Computed values

hexagonal BaSr2Cl6 (P-6, no. 174), biaxially strained by -4.5% in the (0001) plane by PBEsol -> computed Eg^dir 4.785 eV
WMoS2Se2 (P3m1), -3.6% biaxial strain in the (0001) plane, other dimensions held by optB88-vdW -> computed Eg^dir 0.548 eV [experiment: WMoS2Se2 (alloy, P63/mmc): optical gap 1.74 eV (nanostructure, UV-Vis absorbance)]